orthorhombic Cu2Fe3Al3 (Immm) | DFT (PBEsol) | mean atomic volume: 11.7 Å^3/atom
orthorhombic CaHf2Ir2 (Fmmm) | DFT (LDA) | mean atomic volume: 20.8 Å^3/atom
tetragonal Sc2PdCu2 (I4/mmm) | DFT (PBEsol) | mean atomic volume: 15.7 Å^3/atom
orthorhombic CoNiB2 (Amm2) | optPBE-vdW | mean atomic volume: 8.0 Å^3/atom
tetragonal U3Si (I4/mcm) | MACE-MPA-0 (machine-learned potential) | mean atomic volume: 18.9 Å^3/atom [lab value: volume = 19.77 Å³/atom (diffraction)]
orthorhombic Pd2P (Cmc21) | hybrid DFT (HSE06) | mean atomic volume: 14.4 Å^3/atom
monoclinic Sr2Sn3O8 (C2/m) | LAK | mean atomic volume: 15.2 Å^3/atom
orthorhombic Y2PTe (Cmcm) | PET-MAD-S 1.6 (machine-learned potential) | mean atomic volume: 26.3 Å^3/atom
monoclinic Sc5Ti3As8 (Cm) | PET-MAD-S 1.6 (machine-learned potential) | mean atomic volume: 19.5 Å^3/atom
tetragonal RuS (P4/nmm) | vdW-DF2 | mean atomic volume: 20.6 Å^3/atom
cubic ScHfIrPd (F-43m) | DFT (PBEsol) | mean atomic volume: 17.1 Å^3/atom
tetragonal Zr3PdHg4 (I4/mmm) | DFT (PBEsol) | mean atomic volume: 20.0 Å^3/atom
rhombohedral CdHg2Zn2Se5 (R3m) | PET-MAD-S 1.6 (machine-learned potential) | mean atomic volume: 26.7 Å^3/atom
Zn4SbP3I4 (Cm) | rev-vdW-DF2 | mean atomic volume: 28.9 Å^3/atom
orthorhombic Sr5CaNi3Si9 (Amm2) | DFT (PBEsol) | mean atomic volume: 20.8 Å^3/atom
tetragonal CuAgAl2Te4 (I-4) | DFT (r2SCAN) | mean atomic volume: 29.0 Å^3/atom
hexagonal Nb2ZnAl3 (P63/mmc) | PET-MAD-S 1.6 (machine-learned potential) | mean atomic volume: 15.4 Å^3/atom
rhombohedral HgB2SnO6 (R-3) | hybrid DFT (HSE06) | mean atomic volume: 11.1 Å^3/atom
monoclinic Y2Ge3 (C2/m) | DFT (r2SCAN) | mean atomic volume: 21.8 Å^3/atom
monoclinic K3MgZn2As3O12 (C2) | hybrid DFT (HSE06) | mean atomic volume: 17.6 Å^3/atom
PuCu2Si2 (I4/mmm) | PET-OMat-S (machine-learned potential) (remark: not the ground state) | mean atomic volume: 15.9 Å^3/atom
monoclinic RhMnSe4 (P2/m) | r²SCAN+rVV10 | mean atomic volume: 20.0 Å^3/atom
orthorhombic HfTi3N (Amm2) | r²SCAN+rVV10+SOC | mean atomic volume: 15.5 Å^3/atom
orthorhombic SrCa2Te3 (Immm) | DFT (PBEsol) | mean atomic volume: 32.9 Å^3/atom